Computed values

compound	symmetry	case	method	remark	result	lab value
Cr₂Ca₃Si₃O₁₂	Ia3̄d, cubic	-	r2SCAN	-	unit cell dimension a 12.001 Å	a = 11.999 Å (garnet, 299 K, X-ray diffraction)
Al₄W	Cm, monoclinic	-	vdW-DF3-opt2	-	unit cell dimension a 5.260 Å; b-axis lattice constant 17.757 Å; c lattice constant 5.226 Å; β angle 100.08 deg	-
scheelite-type MoCaO₄	-	lattice parameters and atomic positions from r2SCAN+rVV10	r2SCAN	of the electrons alone, at long wavelengths	refraction index 1.95; optical anisotropy Δn 0.00505	refractive index = 2 (powellite), size of the birefringence = 0.011 (powellite, at 589 nm)
Sn₃HgCs₂S₈	P2₁2₁2₁, orthorhombic	-	r2SCAN+D3	-	unit cell dimension a 7.699 Å; b-axis lattice constant 12.301 Å; c lattice constant 17.987 Å	a = 7.667, b = 12.341, c = 17.901 Å (293 K, diffraction, on the paper's own axes)
α-Mg3Bi2	P-3m1	-	OFR2	-	rigidity modulus μ of the isotropic aggregate 17.8 GPa; isotropic modulus of elasticity E 46.8 GPa; isotropic transverse contraction ratio 0.311; C11 68.4 GPa; C12 35.5 GPa; C13 21.5 GPa	shear modulus = 13.4 GPa (resonant ultrasound spectroscopy), Young's modulus = 36 GPa (by resonant ultrasound spectroscopy)
BaY2CuO5	Pnma	-	HSE06+D3	-	V/N 13.2 Å3/atom	volume = 13.66 Å³/atom (293 K, diffraction)
MnBaO₃	P6₃mc, hexagonal	-	r2SCANh	-	ΔHf -2.56 eV atom⁻¹	-
rock salt YN	-	-	r2SCAN	-	V/N 14.7 Å3/atom	volume = 14.65 Å³/atom (diffraction)